DFT results

Within GGA-PBEsol, tetragonal Zn₃P₂ is found to have a volume of 17.9 Å³ per atom. Experimentally, Zn3P2 (P42/nmc) has a volume of 18.59 Å³/atom (diffraction).
Within PBE+D3(BJ), W2S3Se [P2/m] is found to have a volume of 18.0 Å³ per atom.
Within GFN1-xTB (tight binding), Al₃P₂As [Cc] is found to have a volume of 21.4 Å³ per atom.
Hf₂VCN₂ [I4mm] was studied in GGA-PBEsol (remark: not the ground state), where its volume equals 10.8 Å³ per atom.